According to DFT (PBEsol), Au2Cu3 (R-3m) has a phonon-limited resistivity at 300 K of 6 μΩ cm.
At the HSE06 hybrid DFT level, trigonal NiSr2BaSi2O8 (P-3m1) shows a net moment of 0.1 μB/atom.
At the PET-OMat-S (machine-learned potential) level, monoclinic In3Se2S2 (C2/m) (-1.5% biaxial strain in the (001) plane) shows an energy relative to the unstrained cell of 2.962 meV/atom and a mean in-plane stress, positive in tension of -1.312 GPa.
At the DFT-LDA level, tetragonal SbAsO4 (I41/a) (remark: without LO-TO splitting) shows a top optical phonon of 774 cm-1.
According to r2SCAN meta-GGA, InGa2N3 (P3m1) (remark: without LO-TO splitting) has a top optical phonon of 728 cm-1.
According to DFT (PBEsol), ZnCdHg2SeS2Te (Pm) has a bulk modulus of 54 GPa.
According to DFT-LDA, MgCdTe2 (P-4m2) (+3% biaxial strain in the (001) plane) has a volume of 33 Å³/atom.
According to DFT (PBEsol), monoclinic V2SnO6 (C2/c) has a bulk modulus of 104 GPa.
According to DFT (PBEsol), tetragonal YLiS2 (I41/amd) has a volume of 20 Å³/atom.
At the DFT (PBEsol) level, trigonal Hf2NbTa3C6 (P3m1) shows an elastic constant C33 of 559.7 GPa, an elastic constant C44 of 255.9 GPa, a Poisson's ratio (Hill average) of 0.206, a longitudinal speed of sound in a polycrystal of 6.846 km/s, a transverse speed of sound in a polycrystal of 4.168 km/s and an elastic Debye temperature of 610.1 K.
According to r2SCAN meta-GGA, tetragonal PtTe3 (P4/mmm) has a density of states within about 0.2 eV of the Fermi level of 0.468 states/eV per atom.
According to DFT (PBEsol), rhombohedral Ga2In2PAs3 (R3m) (+2% biaxial strain in the (10-10) plane) has an energy relative to the unstrained cell of 7.296 meV/atom and a mean in-plane stress, positive in tension of 2.335 GPa.
According to r2SCAN+D4, monoclinic Ga4SrSe7 (C2/c) (remark: doubtful: it includes the strain energy of another functional's geometry) has an energy of formation of -0.9 eV/atom.
According to HSE06 hybrid DFT, orthorhombic ZnK2Te2 (Ibam) has a calculated band gap of 2.9 eV. Experiment gives it a band gap of 3.0 eV (powder, optical).
According to DFT-LDA, orthorhombic ScSrBa2 (Pmmm) has a volume of 41 Å³/atom.
At the r2SCAN meta-GGA level, CdHfO3 (R-3) (+2.4% biaxial strain in the (10-10) plane) shows a calculated band gap of 3.4 eV.